* Na3In3Se2S4 (C2/m): PET-OMAD-S (machine-learned potential) volume 22.0 Å3/atom
* A-type Y2O3 (P-3m1): r2SCAN meta-GGA volume 13.5 Å3/atom; vs experimental value: Y2O3 (Ia-3): volume = 14.89 Å³/atom (diffraction)
* hexagonal BaAuSi (barium gold silicide) (P-6m2): rev-vdW-DF2 volume 27.1 Å3/atom
* BaNb2O6 (C2/m), -0.8% uniaxial strain along [001]: HSE06 hybrid DFT volume 15.6 Å3/atom; vs experimental value: unstrained BaNb2O6 (P21/c): volume = 13.86 Å³/atom (diffraction)
* Sc3AsS2 (Immm): r2SCAN meta-GGA volume 18.7 Å3/atom
* trigonal ordered Mg0.5Zn0.5O (P-3m1): DFT (PBEsol) volume 9.5 Å3/atom
* rhombohedral Ta2VMoC4 (tantalum vanadium molybdenum carbide) (R3m): HSE06 hybrid DFT volume 10.2 Å3/atom
* orthorhombic Ba-Sr-Mg-Ca compound Ba6Sr2MgCa3 (Imm2): r2SCAN meta-GGA volume 52.7 Å3/atom
* monoclinic ordered CdS0.25Se0.75 (Pm): DFT-LDA volume 26.5 Å3/atom
* orthorhombic Ga3InSb3As (Pmm2): SevenNet-0 (machine-learned potential) volume 29.8 Å3/atom
* tetragonal Ag-Al compound AgAl5 (P4/mmm): DFT (PBEsol) volume 16.2 Å3/atom
* tetragonal Ba2RbSbO (P4/mmm): HSE06 hybrid DFT volume 31.9 Å3/atom